BaInP (P3m1) | r²SCAN | mean atomic volume 31.5 A^3/atom
ordered In$_{0.4}$Al$_{0.6}$As (No. 119), at the lattice parameters of Ga$_2$Al$_3$As$_5$ | HSE | computed smallest valence-to-conduction band gap at the same k-point 1.792 eV
CsBaN$_3$O$_6$ (No. 146) | HSE | mean atomic volume 19.9 A^3/atom
Mg$_2$Cd$_2$HgTe$_5$ (No. 44), biaxial ε$_∥$ = -0.8%, (100) plane | r²SCAN (remark: without LO-TO splitting) | highest phonon wavenumber at q = 0 (without LO–TO splitting) 256 cm-1
CdSiPBi (No. 24) | MACE-MPA-0 (machine-learned potential) (remark: doubtful: it relaxed to a cell whose proportions differ from the given one's by over 8%) | lowest Γ-point phonon frequency excluding acoustic modes (imaginary reported as negative) 36.68 cm-1
tetragonal rutile SnO$_2$ | GGA-PBEsol | mean atomic volume 12.2 A^3/atom [experimental value: volume = 11.92 Å³/atom (diffraction)]
HfPdSi (No. 189) | r²SCAN | density 10.79 g/cc | average nearest-neighbor distance 2.577 Å | lattice parameter along the a axis 6.585 Å | c-axis length 3.849 Å | smallest separation between any palladium atom and another atom 2.489 Å
ordered GaP$_{0.5}$Sb$_{0.5}$ (No. 31) | vdW-DF3-opt2 | formation enthalpy -0.19 eV per atom
Sr6AsN (C2/m) | HISS | D(E) averaged from about 0.2 eV below to about 0.2 eV above E$_F$ 0.641 states/eV per atom
TaW$_3$Si$_8$ (No. 47) | HSE | computed energy band gap 0.00 eV
AlBiSe (No. 11) | MN12-SX | computed smallest valence-to-conduction band gap at the same k-point 1.255 eV
Mg$_2$Zn$_4$SbAs$_3$ (No. 8) | DFT-LDA (remark: doubtful: it includes the strain energy of another functional's geometry) | ΔH$_{mix}$ relative to MgZn$_2$As$_2$ (P-3m1) and MgZn$_2$Sb$_2$ (P-3m1) 17.62 meV/atom
Ti$_2$ZrS$_4$Se$_2$ (No. 156) | r2SCAN+D3(BJ) | lowest Γ-point phonon frequency excluding acoustic modes (imaginary reported as negative) 26.04 cm-1
Ga$_3$Al$_2$P$_3$Sb$_2$ (No. 160), at the lattice parameters of Ga$_3$Al$_2$P$_3$As$_2$ | r²SCAN | average nearest-neighbor distance 2.345 Å | average Sb-site bond length (4 nearest neighbors) 2.503 Å
Mn2AlIn3 (Fmmm) | HSE | mean atomic volume 22.6 A^3/atom
In$_3$AlAsSb$_3$ (No. 156) | WC | D(E) averaged from about 0.2 eV below to about 0.2 eV above E$_F$ 0.039 states/eV per atom
CaAgAl$_4$Ge$_2$ (No. 166) | r2SCAN-L (remark: doubtful: it includes the strain energy of another functional's geometry) | formation enthalpy -0.27 eV per atom
BaSr$_5$Si$_2$O$_{10}$ (No. 42), biaxial ε$_∥$ = -1.2%, (001) plane | PET-OMAD-S (machine-learned potential) | mean atomic volume 14.3 A^3/atom
Ga2AlAs3 (P3m1), at 2 GPa | r²SCAN | relative change in volume ΔV/V$_0$ -2.506 %
Cs$_4$Pt$_2$S$_2$TeSe (No. 8), at 6 GPa | r²SCAN (remark: without LO-TO splitting) | highest phonon wavenumber at q = 0 (without LO–TO splitting) 334 cm-1
Na$_2$SrOsO$_6$ (No. 225) | r²SCAN (remark: doubtful) | directionally averaged hole effective mass (harmonic mean) 2.861 m₀
GePb$_3$C$_3$Sn (No. 160) | DFT-LDA | D(E) averaged from about 0.2 eV below to about 0.2 eV above E$_F$ 0.413 states/eV per atom
ZrNbSb (I4/mmm), +2% biaxial strain in the (100) plane | DFT-LDA | D(E) averaged from about 0.2 eV below to about 0.2 eV above E$_F$ 0.621 states/eV per atom
K2Sb2STe2Se (P1) | HSE | mean atomic volume 37.5 A^3/atom